Relaxed structures from a DFT study of rutile GeO2 (P42/mnm) with Cl on 3.12% of the O sites (2.2×10²¹ cm⁻³); periodic array of neutral dopants, at the undoped r2SCAN lattice

They can include metastable forms, forms that only their symmetry keeps from distorting, and reference structures, such as a clean host or a free molecule. Many lattices were held, and may come from another functional.

A doped cell (Ge16O31Cl), relaxed in r2SCAN on the undoped crystal's lattice:
{"group": "Fmm2", "cell": {"a": 11.48, "b": 12.478, "c": 12.478}, "sites": [["Cl", "4a", 0, 0, 0.8534], ["Ge", "4a", 0, 0, 0.0279], ["Ge", "4a", 0, 0, 0.4989], ["Ge", "8b", 0.25, 0.25, 0.2489], ["Ge", "8c", 0, 0.2498, 0.2489], ["Ge", "8d", 0.1254, 0, 0.2586], ["Ge", "8d", 0.1354, 0, 0.7312], ["Ge", "8d", 0.2476, 0, 0.9962], ["Ge", "16e", 0.1252, 0.2495, 0.4998], ["O", "4a", 0, 0, 0.167], ["O", "4a", 0, 0, 0.3523], ["O", "4a", 0, 0, 0.6474], ["O", "8b", 0.25, 0.25, 0.0969], ["O", "8b", 0.25, 0.25, 0.4018], ["O", "8c", 0, 0.2483, 0.9016], ["O", "8c", 0, 0.2494, 0.5968], ["O", "8d", 0.2402, 0, 0.1483], ["O", "8d", 0.2472, 0, 0.8455], ["O", "16e", 0.1238, 0.0977, 0.0052], ["O", "16e", 0.1249, 0.1522, 0.2516], ["O", "16e", 0.1264, 0.0969, 0.4997], ["O", "16e", 0.1265, 0.1519, 0.745]]}
